W4MoN5 (space group Cm), +2% uniaxial strain along [100] by DFT-r2SCAN -> average volume per atom 10.3 Å³ per atom
chalcopyrite BeSiN2 (space group I-42d), +1.2% uniaxial strain along [001] by DFT-r2SCAN -> E_strained − E_unstrained 1.227 meV/atom, uniaxial normal stress (compression negative) 4.058 GPa
tetragonal CuLiH2 (space group I-42d) by DFT-PBE -> energy per atom referenced to the P4/mmm structure -85.19 meV/atom
orthorhombic W3ZrSi8 (space group Amm2) by DFT-PBEsol -> average volume per atom 14.5 Å³ per atom
W3VGeSi7 (space group Cm) by DFT-r2SCAN -> average volume per atom 13.4 Å³ per atom
monoclinic TaP2 (space group C2/m), cell parameters taken from MoP2 by DFT-PBEsol -> density of states N(E) averaged over approximately E_F ± 0.2 eV 0.109 states/eV per atom
trigonal ScBN2 (space group P3m1) by DFT-PBEsol (remark: doubtful) -> CBM effective mass 0.91 m₀
Cs4TiGeCl12 (space group R-3m) by HSE03 -> computed minimum vertical band gap 3.390 eV
PbSiCSn (space group P3m1) by PET-OMat-S (machine-learned potential) -> frequency of the lowest Γ-point optical mode (negative values denote imaginary frequencies) 19.61 cm⁻¹
SnSi4C5 (space group P3m1), +3% uniaxial strain along [11-20] by PBE+D3(BJ) -> m_h* (harmonic average over directions) 0.610 m₀, E_strained − E_unstrained 12.10 meV/atom, uniaxial normal stress (compression negative) 11.10 GPa
monoclinic Mg3CdSe2Te2 (space group Pm) by DFT-PBEsol -> CBM effective mass 0.15 m₀
monoclinic Ca2GeO4 (space group P21/c) by MACE-MPA-0 (machine-learned potential) -> average volume per atom 14.9 Å³ per atom; vs measured: Ca2GeO4 (Pnma): volume = 14.46 Å³/atom (295 K, diffraction)
orthorhombic TaSc3O7 (space group C2221), -2% (001) biaxial strain by revTPSS -> CBM effective mass 1.34 m₀
orthorhombic Zr2PbBaO6 (space group Pmm2) by PBE0@PBE -> computed energy band gap 5.64 eV
cubic GaMn (space group Pm-3m) by DFT (LDA) (remark: not the ground state) -> net spin moment 0.00 Bohr magnetons per atom
Pb2SSe (space group P4mm) by WC (remark: doubtful: it includes the strain energy of another functional's geometry) -> energy per atom referenced to the P4/nmm structure 3.06 meV/atom
rhombohedral Al2In2O3S3 (space group R3), P = 15 GPa by DFT-PBE -> volumetric change -11.77 %
cubic TaKO3 (space group Pm-3m), -4.5% uniaxial deformation along [111] by rVV10 (remark: doubtful) -> m_h* (harmonic average over directions) 1.513 m₀
hexagonal NiMg3RbF9 (space group P-6c2) by DFT-r2SCAN -> net spin moment 0.14 Bohr magnetons per atom
hexagonal TaAsI (space group P-6m2) by DFT (LDA) -> average volume per atom 21.9 Å³ per atom
CSi3 (space group P3m1), -1.2% biaxial strain in the (0001) plane by GFN1-xTB (tight binding) -> average volume per atom 16.0 Å³ per atom
wurtzite InAs, +1% (11-20) biaxial strain by DFT-PBEsol -> E_strained − E_unstrained 1.711 meV/atom, ⟨σ_∥⟩ (tension positive) 1.008 GPa
orthorhombic Nb2HfPb3O9 (space group Cmmm), -3% (001) biaxial strain, out-of-plane dimension fixed by MACE-MPA-0 (machine-learned potential) -> E_strained − E_unstrained 34.25 meV/atom, ⟨σ_∥⟩ (tension positive) -14.18 GPa
monoclinic Al5Cu3AuAg (space group Cm) by DFT-PBE -> density of states N(E) averaged over approximately E_F ± 0.2 eV 0.226 states/eV per atom